Computed values

Task: estimate the PBE+D3(BJ) result for a two-dimensional crystal of CoNiO4 [P2/m] (3 layers).
Answer: energy of cleavage 0.36 J m-2

Task: estimate the PBE+D3(BJ) result for a two-dimensional crystal of InGaSSe [R3m] (2 layers).
Answer: ionization energy 5.77 eV

Task: estimate the PBEsol result for a neutral Re vacancy in ReRu3 [P63/mmc] (24-atom cell).
Answer: DOS near E_F (about ±0.4 eV) 0.892 states/eV per atom

Task: estimate the PBEsol result for WMo2S6 [Cm].
Answer: computed band gap 0.78 eV

Q: What does AM05 give for a HfTiGe2(0 1 0) slab [Amm2] (7.6 Å film)?
A: The DOS near E_F (about ±0.2 eV) is 0.741 states/eV per atom.

Task: estimate the HSE06@PBE result for SnGeO4 [P-42_1m].
Answer: computed min. direct gap 2.873 eV

Task: estimate the revPBE+D3(BJ) result for Cu2GaAlO4 [P-3m1] (remark: doubtful: it includes the strain energy of another functional's geometry).
Answer: formation enthalpy -1.60 eV/atom

Task: estimate the LDA result for a MnBi(11-20) slab [P6_3/mmc] (6.2 Å film).
Answer: mean nearest-neighbour distance 2.742 angstrom, distance between the top and bottom atomic planes of the slab 4.167 angstrom and separation of the closest pair of atoms 2.716 angstrom

Task: estimate the PBE result for orthorhombic BaCl2 [Pnma].
Answer: formation enthalpy -2.60 eV/atom
Experimentally, BaCl2 (Pnma) has a formation enthalpy of -858.6 kJ/mol (α, 298.15 K, solution calorimetry).

Q: What does PBE give for B2AsSb [R3m]?
A: The cell volume per atom is 16.2 Å3/atom.

Q: What does PBEsol give for L12 Ni3Mn?
A: The DOS near E_F (about ±0.2 eV) is 1.078 states/eV per atom, the average Fermi velocity is 2.505 10⁵ m/s, the DOS spin polarization near E_F is 9.88 % and the largest atomic spin magnetic moment is 3.002 Bohr magnetons.
Experimentally, Ni3Mn (Pm-3m) has an ordered moment of 3.18 μB (for Mn, ordered alloy, average Mn moment).

Q: What does r2SCAN give for a neutral Zn antisite on the Mn site (Zn_Mn) in MnZnS2 [Cm] (32-atom cell)?
A: The cell spin magnetic moment is 5 Bohr magnetons and the largest atomic spin magnetic moment is 4.126 Bohr magnetons.

Q: What does revPBE give for a rocksalt YBi(0 0 1) slab (6.3 Å film)?
A: The electron work function is 3.84 eV.

Q: What does LDA give for AlGaTeSe [P3m1]?
A: The m_h* (harmonic average over directions) is 0.195 m₀ and the alloy formation enthalpy from the P-6m2 parent compounds Ga2TeSe and Al2TeSe is -6.925 meV/atom.

Q: What does PBEsol give for Ga3Al2AsSb4 [Cm] (remark: doubtful)?
A: The average electron effective mass is 0.04 m₀.

Q: What does PBE give for a CoNiCuSn(0 1 0) slab [P2_1/m] (4.3 Å film)?
A: The mean nearest-neighbour distance is 2.483 angstrom, the distance between the top and bottom atomic planes of the slab is 2.715 angstrom and the separation of the closest pair of atoms is 2.250 angstrom.

Q: What does PET-MAD-S 1.6+D3(BJ) (machine-learned potential) give for In4Te2SeS [Cm]?
A: The cell volume per atom is 31.2 Å3/atom.

Q: What does r2SCAN give for TiPtSi2 [Pmc21]?
A: The computed band gap is 0.00 eV.

Task: estimate the PBEsol result for Mn substituting for Co in CoAl6 [I4/mmm] (1 in 5).
Answer: ΔE_sub 0.84 eV

Task: estimate the PBEsol result for a TiO2(0 0 1) slab [Pnma] (13.5 Å film).
Answer: computed min. direct gap 2.759 eV
As measured, bulk TiO2 (anatase, I41/amd) has a smallest direct gap of 3.98 eV (experiment quoted from earlier work).

Q: What does SevenNet-l3i5 (machine-learned potential) give for a neutral Li interstitial (Li_i) in Zn2SnGeO6 [R3] (40-atom cell, from the pure elements)?
A: The E_f is -1.07 eV.

Task: estimate the HSEsol result for a two-dimensional crystal of WS2 [P6_3/mmc] (1 layer).
Answer: EA 3.68 eV
In the lab, WS2 (R3m) shows an electron affinity of 3.62 eV (film, 1 layer, inverse photoemission with UPS).

Task: estimate the PBE result for a neutral O vacancy in LiNiOS [P3m1] (36-atom cell, from the pure elements) (remark: doubtful: it includes the strain energy of another functional's geometry).
Answer: E_f 2.00 eV

Q: What does PBEsol give for a Zn2STe(11-20) slab [R3m] (6.1 Å film)?
A: The EA is 3.79 eV.

Q: What does PET-OMat-S (machine-learned potential) give for In4GaBi5 [I-4m2]?
A: The cell volume per atom is 39.0 Å3/atom.

Task: estimate the LDA result for a two-dimensional crystal of SiTe2 [P-3m1] (2 layers).
Answer: energy of cleavage 0.20 J m-2

Q: What does PBE+D3(BJ) give for a LaAgO2(11-20) slab [P6_3/mmc] (9.6 Å film)?
A: The ionization energy is 3.89 eV.

Task: estimate the PBE result for As replacing Si (As_Si) (next to 1 C) in CSi2 [C2/m] (6.25% As).
Answer: lattice parameter a 11.33 angstrom, b-axis length 3.279 angstrom, unit-cell edge length c 4.881 angstrom, mean dopant–nearest-neighbour distance 2.148 angstrom and relative change in volume per atom 1.379 %

Q: What does r2SCAN give for As replacing Se (As_Se) (site 3 of 3) in a sheet of Sn3SSe3Te2 (16.7% As)?
A: The thickness between the outermost atoms is 3.527 angstrom, the average distance from the impurity site to the 3 nearest atoms is 2.693 angstrom and the per-atom area change ΔA/A_0 is -1.894 %.

Task: estimate the PBE result for Mo4AlCrN6 [R3] (remark: doubtful: it includes the strain energy of another functional's geometry).
Answer: formation enthalpy -0.44 eV/atom

Task: estimate the r2SCAN result for the (010) surface of SnPbSTe [Cm] (6.6 Å film).
Answer: computed min. direct gap 0.768 eV

Q: What does PBE give for InAlSb2 [R3m]?
A: The cell volume per atom is 33.2 Å3/atom.